Computed values

Q: What does HSEsol give for cubic AlSc₃ (Pm3̄m) (fixed Sc₃Sn cell)?
A: The electronic DOS in a window of about ±0.2 eV centered on the Fermi energy is 1.109 states/eV per atom, the average v_F is 3.341 10⁵ m/s, the Hill shear modulus is 41.76 GPa, the Hill-averaged Young's modulus is 101.3 GPa, the elastic stiffness constant C11 is 99.83 GPa and the elastic stiffness constant C12 is 38.11 GPa.

Task: estimate the r2SCAN result for cubic FeRuBa₂O₆ (Fm3̄m) (uniaxially strained by +0.75% along [111]).
Answer: volume per atom 13 Å3/atom

Task: estimate the LDA result for hexagonal Al₃MnNi₂Y₃ (P6̄2m) (moments aligned in the same direction).
Answer: total magnetic moment per atom 0.2 Bohr magnetons per atom

Task: estimate the r2SCAN result for hexagonal WC (P-6m2).
Answer: reflectance at 589 nm 43.95 %, index of refraction at 589 nm 4.621, 589 nm extinction coefficient 1.175, index of refraction at 193 nm 2.474 and 193 nm extinction coefficient 2.011

Q: What does r2SCAN give for tetragonal SnAlNb₄ (I422)?
A: The theoretical density is 7.713 g/cc, the mean nearest-neighbour distance is 2.695 Å, the a is 6.397 Å, the cell parameter along the c axis is 5.443 Å and the Nb-site bond length averaged over the 5 nearest neighbours is 2.773 Å.

Task: estimate the PBEsol result for cubic GaNb₄S₈ (F4̄3m) (P = 4 GPa).
Answer: volume per atom 18 Å3/atom
Experimentally, GaNb4S8 (F-43m) at ambient pressure has a volume of 19.14 Å³/atom (293 K, diffraction).

Q: What does HSE06 give for hexagonal Au₂Nb (P6/mmm)?
A: The electronic DOS in a window of about ±0.2 eV centered on the Fermi energy is 0.215 states/eV per atom and the average v_F is 8.591 10⁵ m/s.

Q: What does SCAN+rVV10 give for orthorhombic ordered Ge₀.₆Si₀.₄ (Imma)?
A: The volume per atom is 21 Å3/atom.

Task: estimate the HSE06 result for monoclinic Al₄GaSc₃N₈ (Cm) (ε_biax = -1% in the (010) plane).
Answer: calculated VBM–CBM gap 4.5 eV

Task: estimate the rev-vdW-DF2 result for monoclinic stannic sulfide (P2₁/c) ((100)-plane biaxial strain: -3%, cell clamped out of plane).
Answer: elastic strain energy 6.757 meV/atom and average in-plane normal stress (+ tensile, − compressive) -1.215 GPa

Q: What does SevenNet-0 (machine-learned potential) give for orthorhombic FeTi₄Zr₂As₂ (Amm2)?
A: The Hill shear modulus is 35.08 GPa, the Hill-averaged Young's modulus is 96.00 GPa, the Voigt-Reuss-Hill Poisson ratio ν_VRH is 0.368, the v_L (polycrystal) is 5.198 km/s, the polycrystalline transverse sound velocity is 2.373 km/s and the Debye temperature derived from elastic moduli is 308.7 K.

Task: estimate the PET-OMAD-S (machine-learned potential) result for hexagonal GaIn₂Mg₃Sr₃ (P6̄2m) (remark: without LO-TO splitting).
Answer: maximum zone-center phonon frequency (no LO-TO splitting) 186 1/cm

Q: What does PBEsol give for trigonal TiCo₂Ag₂Se₆ (P3̄1m)?
A: The theoretical density is 6.695 g/cc, the mean nearest-neighbour distance is 2.482 Å, the a is 6.045 Å, the cell parameter along the c axis is 6.703 Å and the Co-site bond length averaged over the 6 nearest neighbours is 2.400 Å.

Task: estimate the SevenNet-0 (machine-learned potential) result for rhombohedral AlZn₃ScO₆ (R3m) (ε_biax = -1.5% in the (112̄0) plane).
Answer: elastic strain energy 3.731 meV/atom and average in-plane normal stress (+ tensile, − compressive) -3.391 GPa

Q: What does SevenNet-l3i5 (machine-learned potential) give for orthorhombic Cr₂B₃ (Cmcm) (uniaxially strained by +1% along [010])?
A: The elastic strain energy is 0.839 meV/atom and the stress along the uniaxial loading direction (positive for tension) is 3.400 GPa.

Q: What does r2SCAN give for rhombohedral PbMn₂MgO₆ (R3)?
A: The formation energy is -2.0 eV per atom.

Q: What does MS1 give for cubic RuAc₂NaSe₆ (Fm3̄m) (remark: not the ground state)?
A: The total magnetic moment per atom is 0.3 Bohr magnetons per atom.

Task: estimate the HSE06 result for orthorhombic AlZr₃O (Cmcm) (ε_biax = +1% in the (001) plane).
Answer: volume per atom 17 Å3/atom

Task: estimate the PBEsol result for trigonal CuGeF₆ (P3).
Answer: volume per atom 12 Å3/atom

Q: What does r2SCAN+D3(BJ) give for monoclinic Zn₄SbP₃I₄ (Cm)?
A: The volume per atom is 28 Å3/atom.

Task: estimate the SCAN result for tetragonal Pt₃SrB (P4mm).
Answer: electronic DOS in a window of about ±0.2 eV centered on the Fermi energy 0.352 states/eV per atom

Task: estimate the PBEsol result for TiMo3N4 (P2/m) (+4.5% biaxial strain in the (001) plane, other dimensions held).
Answer: calculated VBM–CBM gap 0.0 eV

Task: estimate the PBEsol result for Cu2ZnTiS2Se2 (Fmm2).
Answer: compression modulus 80 GPa

Task: estimate the HSE06 result for trigonal MoSnPtSe₆ (P3m1) (remark: doubtful: it includes the strain energy of another functional's geometry).
Answer: formation energy -0.4 eV per atom